First-principles data

Compound & Symmetry & System & Functional & Result & experiment \\
\hline
CuMgO₂ & P6̄m2 & - & PET-OMat-S (machine-learned potential) & cell volume per atom 11.2 Å3/atom & - \\
rock-salt AgCl & Fm-3m & - & LDA & cell volume per atom 19.2 Å3/atom & volume 21.33 Å³/atom (diffraction) \\
rhombohedral SnTe & - & - & PBEsol & cell volume per atom 31.1 Å3/atom & SnTe (Fm-3m): volume 31.55 Å³/atom (diffraction) \\
NbTaHfN₃ & Imm2 & pressurized to 4 GPa & PET-OMat-S (machine-learned potential) & cell volume per atom 11.1 Å3/atom & - \\
zinc-blende SiGe & F-43m & - & vdW-DF-cx & cell volume per atom 21.9 Å3/atom & - \\
Nb₃TaC₂N₂ & R3̄m & biaxially strained by -0.8% in the (0001) plane & PBE & cell volume per atom 10.9 Å3/atom & - \\
cubic Rh₂CuO₄ & - & - & PBEsol & magnetization M 0.11 μ_B/atom & - \\
Co₉Mo & P6̄m2 & +1.6% biaxial (0001) strain at constant perpendicular cell length & PBEsol & magnetization M 1.36 μ_B/atom & - \\
Pb₂TaCGe₂ & P3m1 & - & PBEsol & ΔE_f 0.73 eV per atom & - \\
Cd₄Sc & I4/m & uniaxial strain ε = -1% along [001] & PBEsol & lattice parameter a 6.736 angstrom; lattice parameter c 4.513 angstrom; density 8.023 g/cc; nearest-neighbor distance averaged over all atoms 2.944 angstrom; shortest Sc–X distance (X in the first shell) 3.072 angstrom; largest Sc–ligand distance in the first coordination shell 3.138 angstrom & - \\
Sn₂Co₂SrO₈ & P1 & - & PBE+U & largest atomic spin magnetic moment 3.020 Bohr magnetons & - \\
C54 TiGe2 & Fddd & - & MACE-MPA-0 (machine-learned potential) & cell volume per atom 16.0 Å3/atom & volume 15.97 Å³/atom (diffraction) \\
Zr₃Ta₃Sb₂ & Pmm2 & - & WC & computed energy gap 0.00 eV & - \\
Sn₂MgCa & P4/mmm & - & PET-OMat-S (machine-learned potential) & ΔE_f -0.41 eV per atom & - \\
AuRb & Pm3̄m & biaxially strained by +0.75% in the (001) plane & PBE & static dielectric constant κ 10.0 & - \\
MoSe3 & Pm-3m & - & PBEsol & density 4.744 g/cc; nearest-neighbor distance averaged over all atoms 2.442 angstrom; lattice parameter a 4.884 angstrom; average nearest-neighbor distance at the 2-coordinate Se site 2.442 angstrom & - \\